First-principles data

Calculations on intermetallic AgScZr2 (Pmm2) with r2SCAN yield a formation energy of -0.09 eV per atom. With r2SCAN, we obtain for zirconium lithium sulfide (Zr2LiS4) (P2/m) a total EPC strength λ of 0.506 and an electron MFP at 300 K of 3.120 nm. Calculations on Zn4OTe3 (P-43m) (ε_biax = +3% in the (001) plane) with vdW-DF3-opt2 (remark: doubtful) yield a near-Fermi-level density of states (DOS, window half-width ≈ 0.2 eV) of 0.227 states/eV per atom. With MS2, we obtain for CaMn2Si2N (I4/mmm) (remark: not the ground state) a magnetic moment of 0.71 μB/atom. Calculations on MgHgSn2AsP3 (P1) with HSE06 yield an average volume per atom of 25.8 Å³ per atom. Calculations on MoIr5 (Cmmm) with HSE06 yield a Debye temperature from elastic wave velocities of 466.0 K. With PBEsol, we obtain for barium hafnium sulfide (Ba2HfS4) (I4/mmm) (remark: without LO-TO splitting) a top zone-centre optical mode of 374 cm^-1. With PBEsol, we obtain for Ba2Mn2Ni2SbAs3 (C2) a bulk modulus K of 62 GPa. Calculations on Ti4Te3Se (C2) with PET-OMat-S (machine-learned potential) yield a VRH shear modulus G of 59.43 GPa, a Hill-averaged Young's modulus of 147.5 GPa, a ν_H of 0.241, a longitudinal acoustic velocity (polycrystalline average) of 5.120 km/s, a shear sound speed (polycrystalline) of 2.992 km/s and a Debye temperature from elastic wave velocities of 361.4 K. With rigid-ion Morse (force field), we obtain for MgCaO2 (R-3m) (-0.8% biaxial strain in the (0001) plane) an E_strained − E_unstrained of 1.129 meV/atom and an average in-plane stress (σ_xx + σ_yy)/2 (tensile > 0) of -1.965 GPa. With r²SCAN+SOC, we obtain for CsMgAuS2 (Cmme) (remark: doubtful) a directional harmonic mean hole mass ⟨1/m_h*⟩⁻¹ of 0.530 m0. Calculations on ZnY2O4 (Cmcm) with RS-DDH yield a calculated E_g^dir of 5.068 eV. With PBEsol, we obtain for cesium rubidium thallium chloride (Cs2RbTlCl4) (I4/mmm) (-1% [001] uniaxial strain) a lowest q = 0 optical phonon frequency ν_opt (minus sign if imaginary) of -54.63 cm^-1. Calculations on Hf4Ge4Se3S (I4mm) with PET-OMat-S (machine-learned potential) yield a bulk modulus K of 111 GPa. With r2SCAN, we obtain for Ag2HSeI (P21/m) a lowest q = 0 optical phonon frequency ν_opt (minus sign if imaginary) of 19.32 cm^-1. Calculations on TaNbCSn (P-3m1) (with the lattice vectors of VNbCSn) with HSE06 yield a calculated bandgap energy of 0.00 eV. With PBEsol, we obtain for Ca3GeO (Imma) (ε_biax = +2.25% in the (001) plane) an average volume per atom of 21.1 Å³ per atom. Measurements on unstrained Ca3GeO (Pm-3m) find a volume of 21.14 Å³/atom (diffraction). Calculations on HfOsCoGa (F-43m) with PET-OMat-S (machine-learned potential) yield a bulk modulus K of 191 GPa. Calculations on LiNbO3-type zinc metatitanate (R3c) with BEEF-vdW yield an average volume per atom of 10.8 Å³ per atom. With PET-OMat-S (machine-learned potential), we obtain for ZrSn3S7Se (R3m) an elastic stiffness coefficient c44 of 17.36 GPa, a ν_H of 0.249, a longitudinal acoustic velocity (polycrystalline average) of 3.852 km/s, a shear sound speed (polycrystalline) of 2.226 km/s and a Debye temperature from elastic wave velocities of 252.2 K. Calculations on Pb2Ti3O8 (C2/m) (+0.5% biaxial strain in the (010) plane) with PBEsol yield an E_strained − E_unstrained of 0.321 meV/atom and an average in-plane stress (σ_xx + σ_yy)/2 (tensile > 0) of 0.751 GPa. With SG4, we obtain for Ba2PtO4 (Cmmm) a calculated E_g^dir of 0.465 eV. Calculations on InGaPSb (P3m1) with r2SCAN yield a near-Fermi-level density of states (DOS, window half-width ≈ 0.2 eV) of 0.108 states/eV per atom. Calculations on Mg2Hg2SeTe3 (P3m1) (on the lattice of Cd2Hg2SeTe3) with rev-vdW-DF2 yield a calculated bandgap energy of 0.00 eV.